[OFR2] InAl2P2N in P3m1: atomic volume = 18.5 Å³/atom
[HSE06] In3AlN2SbP in Cm, monoclinic: atomic volume = 20.6 Å³/atom
[PBEsol] CaZn4O5 in I4/mmm, tetragonal: atomic volume = 10.5 Å³/atom
[HSE06] InGa2Ge in P4/mmm: atomic volume = 20.7 Å³/atom
[HISS] Ba8ZnCd3 in C2/m, monoclinic: atomic volume = 47.5 Å³/atom
[PBEsol] CdZn4S2Se3 in R3m, rhombohedral: atomic volume = 22.1 Å³/atom
[r2SCAN] CdTe, at a pressure of 2 GPa: atomic volume = 33.7 Å³/atom; vs lab value: CdTe (F-43m) at ambient pressure: volume = 34.01 Å³/atom (diffraction)
[HSEsol] MoW3 in Immm, -1% biaxial strain in the (010) plane: atomic volume = 15.3 Å³/atom
[r2SCAN] AlRhF6 in R-3, rhombohedral: atomic volume = 11.1 Å³/atom
[PBEsol] RuRhAl in Cmcm, orthorhombic: atomic volume = 13.7 Å³/atom
[PBEsol] Mg2Hf2AsP3 in Pm: atomic volume = 18.7 Å³/atom
[r2SCAN] TiSn3C4 in R3m, rhombohedral: atomic volume = 15.3 Å³/atom